DFT results

According to PBE+D3(BJ), a freestanding sheet of Hf$_{2}$ZrSe$_{6}$ (No. 162) (3-layer-thick film) has a cleavage energy of 0.46 J/m².
At the MACE-MPA-0+D3(BJ) (machine-learned potential) level, a neutral Cu vacancy in Cu3N (Pm-3m) (32-atom cell, N-rich) shows a formation energy of 0.82 eV.
According to DFT-PBEsol, a neutral Ge vacancy (site 2 of 3) in Ge3Si11 (Cm) (56-atom cell, Ge-rich) has a formation energy of 3.23 eV.
At the DFT-r2SCAN level, ordered In$_{0.5}$Ga$_{0.5}$AlO$_{3}$ (P1) shows an electron effective mass of 0.32 electron masses.
At the PET-OMAD-S (machine-learned potential) level, Ga$_{2}$PAs (No. 31) shows a volume of 21.3 Å³ per atom.
At the DFT-PBEsol level, a neutral V$_{\mathrm{S}}$ center (site 3 of 4) in WMo$_{3}$S$_{4}$Se$_{4}$ (No. 156) (36 atoms per supercell, pure elements as reference) (remark: doubtful: it includes the strain energy of another functional's geometry) shows a formation energy of 3.30 eV.
According to DFT-PBEsol, the bcc Fe (0 0 1) surface (t$_{film}$ = 8.5 Å) has a work function of 4.00 eV. In the lab, the (001) surface of Fe (Im-3m) shows a work function of 4.67 eV ((001) face).
At the MACE-MPA-0 (machine-learned potential) level, the (0001) surface of Mo3InSe3 (P63/m) (9.0 Å film) shows a surface energy of 0.75 J/m².